Simulation summary

Compound & Space group & Case & Functional & Remark & Result & measured \\
\hline
HfTi2Sb & Cmcm & (001) surface, 5.9 Å film & HSE06 hybrid DFT & - & WF 3.88 eV & - \\
LaAg$_{6}$Al$_{6}$ & C2/m & neutral silver vacancy (V$_{\mathrm{Ag}}$) (site 1 of 3), simulation box of 26 atoms & r2SCAN meta-GGA & - & mean outward relaxation of the nearest neighbours around the defect -0.008 Å; largest displacement magnitude among host-lattice atoms 0.106 Å & - \\
K$_{2}$HSBr & P2$_{1}$/m & neutral sulfur vacancy (V$_{\mathrm{S}}$), simulation box of 40 atoms & r2SCAN meta-GGA & - & computed largest E$_{g}$ near the Fermi energy 3.635 eV; computed occupied-unoccupied gap 3.635 eV & - \\
In$_{3}$Al$_{2}$P$_{5}$ & C2 & (100) surface, d$_{slab}$ = 4.5 Å & r2SCAN meta-GGA & - & computed energy gap 1.13 eV & In3Al2P5 (alloy, P63mc): band gap 2.23 eV (nanostructure, 300 K, photoluminescence) \\
In$_{2}$B$_{2}$As$_{3}$Sb & P1 & - & DFT (PBEsol) & - & 589 nm reflectivity 42.42 %; index of refraction at 589 nm 4.257; extinction coefficient k at 589 nm 1.392; index of refraction at 193 nm 1.141; extinction coefficient k at 193 nm 2.517 & - \\
Ba$_{2}$IrCu & R3m & neutral copper vacancy (V$_{\mathrm{Cu}}$), simulation box of 28 atoms & DFT (PBEsol) & - & electronic DOS in a window of about ±0.4 eV centered on the Fermi energy 0.673 states/eV per atom & - \\
SnPo & F-43m & (110) surface, 7.6 Å film & HSE12 & doubtful: this k-mesh is coarse for a metal & ionization potential (IP) 4.66 eV & - \\
NbTa3C2 & C2/m & - & TPSS & - & electronic DOS in a window of about ±0.4 eV centered on the Fermi energy 0.312 states/eV per atom & - \\
PdNi$_{2}$Sn$_{4}$ & C2/m & (001) surface, d$_{slab}$ = 5.1 Å & SG4 & doubtful & electronic DOS in a window of about ±0.2 eV centered on the Fermi energy 0.653 states/eV per atom & - \\
MgCrO$_{3}$ & R-3 & (0001) surface, d$_{slab}$ = 9.1 Å & DFT (PBEsol) & - & WF 6.07 eV & - \\
KRh2P2 & I4/mmm & (100) surface, 5.8 Å film & r2SCAN meta-GGA & - & electronic DOS in a window of about ±0.2 eV centered on the Fermi energy 0.694 states/eV per atom & - \\
dittmarite-type KH$_{2}$CoPO$_{5}$ & - & neutral hydrogen vacancy (V$_{\mathrm{H}}$), relative to the pure elements, supercell of 40 atoms & r2SCAN+rVV10 & doubtful: it includes the strain energy of another functional's geometry & defect formation enthalpy ΔH$_{f}$ 1.70 eV & - \\
IrRh$_{4}$ & R-3m & (10-11) surface, d$_{slab}$ = 6.9 Å & r2SCAN meta-GGA & - & WF 4.85 eV & - \\
Zr$_{4}$V$_{8}$W$_{4}$CN$_{7}$ & Fmm2 & - & r2SCAN meta-GGA & - & volumetric mass density 9.398 g cm⁻³; mean NN distance 2.105 Å; lattice parameter a 8.764 Å; b-axis lattice constant 8.771 Å; lattice parameter c 14.87 Å; mean bond length at the N site for 6-fold coordination 2.209 Å & - \\
tetragonal CeC$_{2}$ & I4/mmm & (110) surface, d$_{slab}$ = 13.1 Å & r2SCAN meta-GGA & - & WF 2.50 eV & CeC2 (I4/mmm): work function 2.49 eV \\
VW8 & I4/mmm & (100) surface, 4.7 Å film & r2SCAN+rVV10 & - & computed energy gap 0.00 eV & - \\
Ni$_{2}$ZnAl$_{2}$ & P4/mbm & lithium-on-zinc substitution (Li$_{\mathrm{Zn}}$), Li doping level: 25% & SG4 & - & electronic DOS in a window of about ±0.4 eV centered on the Fermi energy 0.314 states/eV per atom & - \\
Ti$_{3}$Pd$_{5}$ & P4/mmm & germanium-on-titanium substitution (Ge$_{\mathrm{Ti}}$) (next to 10 Pd and 4 Ti), on 1 of 12 sublattice sites & r2SCAN meta-GGA & - & electronic DOS in a window of about ±0.4 eV centered on the Fermi energy 0.749 states/eV per atom & - \\
CaZn$_{2}$Bi$_{2}$ & P-3m1 & (10-11) surface, d$_{slab}$ = 10.4 Å & r2SCAN+SOC & doubtful: the gap is so narrow that the bands may be crossed or inverted & computed energy gap 0.07 eV & - \\
Ti$_{2}$Cl$_{3}$Br$_{3}$ & P-62m & - & r2SCAN+rVV10 & - & computed largest E$_{g}$ near the Fermi energy 0.946 eV; computed occupied-unoccupied gap 0.492 eV & - \\
NbRu$_{3}$ & I4/mmm & cobalt-on-ruthenium substitution (Co$_{\mathrm{Ru}}$) (site 2 of 2), on 1 of 24 sublattice sites & SevenNet-l3i5 (machine-learned potential) & - & ΔE$_{sub}$ -0.26 eV & - \\
YLuCl$_{2}$F$_{4}$ & I4/mmm & - & r2SCAN meta-GGA & - & CBM effective mass 1.05 mₑ & - \\
Cs$_{2}$BaSrTe$_{2}$F$_{2}$ & P4mm & - & DFT (PBEsol) & - & volumetric mass density 5.162 g cm⁻³; mean NN distance 3.061 Å; lattice parameter a 4.871 Å; lattice parameter c 10.63 Å; mean bond length at the Ba site for 4-fold coordination 2.674 Å; mean bond length at the Sr site for 4-fold coordination 2.589 Å & - \\
VTi$_{3}$C$_{3}$N & R3m & - & DFT (PBEsol) & - & electronic DOS in a window of about ±0.2 eV centered on the Fermi energy 0.334 states/eV per atom; polycrystalline shear modulus in the Voigt-Reuss-Hill approximation 211.2 GPa; polycrystalline Young's modulus (Hill) 510.0 GPa; elastic constant C$_{11}$ 564.0 GPa; elastic constant C$_{12}$ 138.1 GPa; elastic constant C$_{13}$ 167.7 GPa & - \\